DFT results

rubidium gold iodide (RbAuI3) (C2/m, no. 12)
functional: AM05
lattice constant a: 13.519 Å
lattice constant b: 8.008 Å
lattice constant c: 8.760 Å
cell angle β: 116.31 degrees
observed: a = 13.447, b = 7.873, c = 8.767 Å (single crystal, 200 K, single-crystal X-ray diffraction, on the paper's own axes)